DFT results

* TlBaAs (P3m1): PBEsol volume per atom 32.3 Å3/atom
* H<sub>4</sub>MnO<sub>2</sub>Cl<sub>2</sub> (C2/m): r2SCAN+D3(BJ) (remark: not the ground state) volume per atom 12.5 Å3/atom [lab value: volume 13.22 Å³/atom (diffraction)]
* TiNi<sub>6</sub>Si<sub>3</sub>Ge (Amm2): r²SCAN volume per atom 12.0 Å3/atom
* Ag2CuZn3 (Cmmm): r²SCAN volume per atom 14.5 Å3/atom
* ZnPt<sub>6</sub>La<sub>2</sub> (P-3m1): r²SCAN volume per atom 19.0 Å3/atom
* Ba3ZnInGe2 (C2/c): PET-MAD-S 1.6 (machine-learned potential) volume per atom 32.6 Å3/atom
* Ta2VCr (P4/mmm): optPBE-vdW volume per atom 15.4 Å3/atom
* 2H-Si<sub>0.5</sub>Ge<sub>0.5</sub>: PET-MAD-S 1.6 (machine-learned potential) volume per atom 21.4 Å3/atom
* CrW<sub>5</sub>Mo<sub>3</sub> (Imm2): PET-OMat-S (machine-learned potential) volume per atom 15.6 Å3/atom
* As2MnY6 (P-62m): MACE-MPA-0 (machine-learned potential) volume per atom 24.8 Å3/atom
* ordered In<sub>0.75</sub>Al<sub>0.25</sub>N (R-3m): r²SCAN volume per atom 11.5 Å3/atom
* CsRbInBiI6 (F-43m): r²SCAN volume per atom 49.5 Å3/atom
* Hf<sub>5</sub>C<sub>4</sub>N (C2/m): r²SCAN volume per atom 12.3 Å3/atom
* Pd<sub>4</sub>Rh (C2/m): PBEsol (remark: doubtful: it relaxed to a cell whose proportions differ from the given one's by over 8%) volume per atom 14.3 Å3/atom
* Hg<sub>3</sub>CdS<sub>2</sub>Te<sub>2</sub> (R3m): Stillinger-Weber (force field) volume per atom 29.1 Å3/atom
* Ni<sub>3</sub>Pd<sub>3</sub>FeMn (P4mm): PBEsol volume per atom 12.5 Å3/atom
* AlCuDy (P-62m): r²SCAN volume per atom 18.9 Å3/atom
* VGe<sub>2</sub> (I4/mmm): PET-OMat-S (machine-learned potential) volume per atom 14.9 Å3/atom
* Zn<sub>6</sub>Au<sub>8</sub>Pd (R-3): PBEsol volume per atom 16.7 Å3/atom
* Ga<sub>3</sub>AlP<sub>4</sub>S<sub>12</sub>Se<sub>4</sub> (P1): PBEsol volume per atom 22.8 Å3/atom
* Al<sub>2</sub>La<sub>2</sub>Se (R-3m): SevenNet-0 (machine-learned potential) volume per atom 27.1 Å3/atom
* ordered Sc<sub>0.5</sub>Ga<sub>0.5</sub>N (R-3m): r²SCAN volume per atom 10.4 Å3/atom
* ZnCaGe (P6<sub>3</sub>/mmc): PBEsol volume per atom 21.0 Å3/atom
* ScSbS<sub>2</sub> (C2/c): PBEsol volume per atom 23.0 Å3/atom